DFT results

AuCu3-type YSn$_{3}$ | MACE-MPA-0 (machine-learned potential) | shear modulus (VRH average): 18.09 GPa | E$_{Hill}$: 49.36 GPa | second-order elastic constant C$_{11}$: 73.11 GPa | second-order elastic constant C$_{12}$: 54.14 GPa | second-order elastic constant C$_{44}$: 27.83 GPa | Poisson's ratio (Voigt–Reuss–Hill average): 0.364
Sb2Te3 [Pnma], +1% biaxial strain in the (100) plane | PBE+D3(BJ) | mean atomic volume: 31.9 Å^3/atom; vs lab value: unstrained Sb2Te3 (R-3m): volume = 31.24 Å³/atom (diffraction)
Hg2B [P42/mnm] | DFT-PBE | computed bandgap: 0.00 eV
3R-moly disulfide [R3m], (0001) in-plane biaxial strain of +2.25%, no out-of-plane cell relaxation | MACE-MPA-0+D3(BJ) (machine-learned potential) | strain energy: 19.87 meV atom⁻¹ | average in-plane stress (tensile positive): 7.545 GPa
Mg$_{2}$PCl [R3m] | PET-OMat-S+D3(BJ) (machine-learned potential) | bulk modulus K: 36 GPa
TiNbC$_{2}$ [P4/mmm] | DFT-PBE | formation energy per atom: -0.79 eV atom⁻¹
CdZnS$_{2}$ [R3m] | DFT-r2SCAN | computed bandgap: 1.79 eV
KTlAl$_{2}$F$_{8}$ [Cmmm] | RPBE | mean atomic volume: 15.2 Å^3/atom
InGaAs$_{2}$ [C2], ordered, space group P$\bar{4}$m2 | DFT-PBE | mean atomic volume: 26.6 Å^3/atom
Hf$_{9}$Nb [P$\bar{6}$m2], at 10 GPa | revTPSS | average DOS within approximately ±0.2 eV of the Fermi level: 0.956 states/eV per atom
TiTaMo$_{4}$ [P2/m] | revPBE | average DOS within approximately ±0.2 eV of the Fermi level: 0.796 states/eV per atom
BaSc$_{2}$TiO$_{6}$ [Imm2] | DFT-PBEsol | effective mass of electrons: 3.29 mₑ
WMo [Cmmm], (001) biaxial strain, ε = +1% | DFT-PBE | distance from molybdenum to the furthest atom in its first coordination sphere: 2.777 angstrom | strain perpendicular to the (001) plane: -0.900 %
3C-carborundum, uniaxially strained by +3% along [110] | GFN1-xTB (tight binding) | strain energy: 10.71 meV atom⁻¹ | σ$_{uniaxial}$ (tensile > 0): 10.06 GPa
HfSnGe$_{2}$O$_{8}$ [I$\bar{4}$] | MACE-MPA-0 (machine-learned potential) | mean atomic volume: 10.6 Å^3/atom
SrFCl [P4/nmm], on the lattice of BaFCl | DFT-PBEsol | avg. NN distance r$_{NN}$: 2.802 angstrom
Al$_{2}$NCl, sheet | HSE06@PBE | conduction band minimum below the vacuum level: 2.55 eV
Ta$_{6}$AlSi [Pm$\bar{3}$] | DFT-PBE | density ρ: 13.74 g/cc | avg. NN distance r$_{NN}$: 2.649 angstrom | lattice parameter a: 5.165 angstrom | average distance from the Ta site to its 14 nearest neighbors: 3.002 angstrom
beta-gallium monoselenide, (0001) in-plane biaxial strain of +2.4%, no out-of-plane cell relaxation | PET-MAD-S 1.6+D3(BJ) (machine-learned potential) | strain energy: 10.37 meV atom⁻¹ | average in-plane stress (tensile positive): 2.676 GPa
RhIr$_{3}$O$_{8}$ [P2/m] | MACE-MPA-0 (machine-learned potential) | mean atomic volume: 11.1 Å^3/atom
Ru$_{2}$HgSi [P4/mmm], +2.4% [110] uniaxial strain, lateral dimensions fixed | LAK | average DOS within approximately ±0.2 eV of the Fermi level: 0.977 states/eV per atom | average v$_{F}$: 3.319 10⁵ m/s
ScIn$_{3}$N$_{4}$ [P3m1], (0001) in-plane biaxial strain of +1.6%, no out-of-plane cell relaxation | PET-MAD-S 1.6 (machine-learned potential) | strain energy: 7.665 meV atom⁻¹ | average in-plane stress (tensile positive): 4.871 GPa
ε-Ti2N [P42/mnm] | DFT-PBE | average DOS within approximately ±0.2 eV of the Fermi level: 0.501 states/eV per atom
cubic BaSnO3 [Pm-3m], -0.5% uniaxial strain along [111] | DFT-PBEsol (remark: without LO-TO splitting) | highest phonon wavenumber at q = 0 (without LO–TO splitting): 616 1/cm; vs lab value: BaSnO3 (cubic perovskite, Pm-3m): highest zone-centre phonon = 723 cm⁻¹ (single crystal, LO3 mode, flux-grown, far-IR spectroscopy)